DFT results

* W2S3Se (Cm), -2% biaxial strain in the (100) plane: PBE0 theoretical VBM–CBM gap 2.09 eV
* LaTaO4 (P2/c), on the lattice of YTaO4: r2SCAN theoretical VBM–CBM gap 4.50 eV
* monoclinic ordered Ta0.6Nb0.4C (Cm, #8): optB88-vdW theoretical VBM–CBM gap 0.00 eV
* monoclinic ScInAlN3 (Cm, #8), -3.6% (001) biaxial strain: HSE06 theoretical VBM–CBM gap 2.92 eV
* rhombohedral TlBiS2 (R-3m, #166): PBE0@PBE theoretical VBM–CBM gap 1.10 eV; vs experiment: band gap 0.4 eV
* rhombohedral MnCdTe2 (R3m, #160), collinear AFM, moments changing sign from one (10-11) plane to the next: PBEsol0 theoretical VBM–CBM gap 2.92 eV; vs experiment: MnCdTe2 (alloy, F-43m): band gap 2.1 eV (293 K, optical absorption edge)
* rhombohedral Ti2Si3C5 (R3m, #160), +1.6% [1-100] uniaxial strain, lateral dimensions fixed: PBEsol theoretical VBM–CBM gap 0.94 eV
* AlN, sheared by +3.6% between the [0001] and [1-100] axes: HSE06 theoretical VBM–CBM gap 5.33 eV; vs experiment: unstrained AlN (P63mc): band gap 6.28 eV
* tetragonal ReRh (P4/mmm, #123), uniaxial [110] strain of +2%: PBE theoretical VBM–CBM gap 0.00 eV
* ZrPtS4 (P2/m): GW (G0W0 from PBE) theoretical VBM–CBM gap 1.41 eV
* rutile GeO2 (P4_2/mnm, #136), +1.5% (001) biaxial strain: HSE06@PBE theoretical VBM–CBM gap 2.85 eV; vs experiment: unstrained GeO2 (rutile, P42/mnm): band gap 4.6 eV
* trigonal ordered In0.5Al0.5N (P3m1, #156), at 15 GPa: LDA theoretical VBM–CBM gap 1.24 eV; vs experiment: In0.5Al0.5N (alloy, wurtzite, P63mc): optical gap 2.56 eV (film, sputtered on sapphire, degenerate n-type 10^20-10^21 cm-3, Burstein-Moss shifted)
* rhombohedral ordered CdS0.6Se0.4 (R3m, #160), +1% (0001) biaxial strain: PBE0 theoretical VBM–CBM gap 2.30 eV
* monoclinic MgZn2O3 (Cc, #9): HSE06@PBE theoretical VBM–CBM gap 3.18 eV; vs experiment: MgZn2O3 (alloy, P63mc): band gap 3.99 eV (film, optical transmission)
* trigonal ordered ZnS0.5Se0.5 (P3m1, #156): HSE06@PBE theoretical VBM–CBM gap 2.30 eV
* trigonal ordered GaP0.5Sb0.5 (P3m1, #156): HSE06 theoretical VBM–CBM gap 0.00 eV